formula  symmetry  case  functional  remark  result  observed
Pb2 Se3 Sn1(100) surface  I4/mmm  6.4 Å thick  GGA-PBEsol  -  computed bandgap energy 0.00 eV  Pb2 Se3 Sn1 (alloy, Fm-3m): band gap 0.1 eV (film, doped, 2 K, infrared Landau-level magneto-spectroscopy)
rock salt ZnO  -  -  rSCAN  -  computed bandgap energy 1.34 eV  ZnO (phase not stated): band gap 3.4 eV (bulk, experimental value)
TiSnO4  Pmn21  (100) surface, 4.6 Å film  rigid-ion Morse (force field)  -  surface energy per unit area 2.50 J/m2  -
Fe2Pt8CoNi5  I-42m  -  GGA-PBE  -  average volume per atom 13.6 A^3/atom  -
CdZnSSe  R3m  Al substituting for Zn (next to 4 S), 1 in 8  r²SCAN  -  substitution energy E_sub 0.64 eV  -
In2 S1 Se1  R3m  2D sheet, 3-layer  LDA  doubtful  CBM depth below vacuum 5.35 eV  -
Li2TaNbO6  R3  -  r²SCAN  -  highest phonon frequency at q = 0 for the cell used in the calculation 902.4 cm^-1; mixing energy relative to LiNbO3 and LiTaO3 in the R3c structure 1.972 meV per atom  -
B1 Ga3 P4  P-43m  -  PET-MAD-S 1.6 (machine-learned potential)  -  average volume per atom 17.8 A^3/atom  -
Re3Se4Cl  P-1  -  r²SCAN+rVV10  -  computed Eg (direct) 1.319 eV  -
CdZnSeTe  R3m  neutral Te vacancy, 28-atom cell, from the pure elements  LDA  doubtful: it includes the strain energy of another functional's geometry  defect formation energy 3.48 eV  -
Bi4S3Te3  -  sheet  GGA-PBEsol  -  computed width of the largest electronic gap close to EF 0.414 eV; computed E_gap (HOMO-LUMO) 0.414 eV  -
CoNiB2  Amm2  -  SevenNet-l3i5 (machine-learned potential)  -  average volume per atom 7.9 A^3/atom  -
Ge2 Ni1 Pd1  Pmn2_1  -  GGA-PBE  -  D(E) averaged from about 0.2 eV below to about 0.2 eV above EF 0.307 states/eV per atom  -
Bi1 Ge2 Sb1 Se1 Te4  Cm  -  r²SCAN  doubtful: it includes the strain energy of another functional's geometry  mixing energy relative to Ge2BiSbTe5 and Ge2BiSbSe5 in the Cm structure -0.221 meV per atom  -
TaSn2S3Se3  Cm  sheet, 1 layer  PET-OMAD-S (machine-learned potential)  doubtful: it includes the strain energy of another functional's geometry  enthalpy of formation -0.53 eV/atom  -
C2 Ge1 Si3(110) surface  C222_1  13.6 Å thick  GGA-PBE  -  VBM depth below vacuum 4.80 eV  -
Co(001) surface  Fm-3m  19.3 Å thick  GGA-PBEsol  -  work function Φ 4.77 eV  Co (fcc, Fm-3m): work function 5 eV
Ga1 Mn1 Ni2(100) surface  I4/mmm  3.8 Å thick  GGA-PBE  -  mean distance to the closest neighbouring atom 2.447 Å; slab thickness d between the centres of the outermost atoms 2.251 Å; minimum atomic pair distance r_min 2.447 Å  -
Br8 Ta1 Y1  P2  -  LDA  -  enthalpy of formation -1.59 eV/atom  -
Ag1 Al3 Cu4 Pt2  Cm  -  MACE-MPA-0 (machine-learned potential)  -  B0 115 GPa  -
Ga4 In1 Sb5  Cm  mercury atom occupying a gallium lattice site (site 3 of 4), 1 of 12 replaced  PBE+D3(BJ)  doubtful: it includes the strain energy of another functional's geometry  substitution energy E_sub 0.78 eV  -
Li4CaMgSi2  R3m  (11-20) surface, 6.7 Å film  PET-OMat-S (machine-learned potential)  -  surface energy per unit area 0.68 J/m2  -
Co3 Pd1 Si4  R3  neutral antisite cobalt on the palladium sublattice, 32-site supercell  GGA-PBE  -  D(E) averaged from about 0.4 eV below to about 0.4 eV above EF 0.338 states/eV per atom  -
Hf3 S4 Se1 Te1  -  2D sheet  r²SCAN  doubtful: it includes the strain energy of another functional's geometry  ΔE_mix vs. isostructural 2D Hf3Se5Te and 2D Hf3S5Te -0.779 meV per atom  -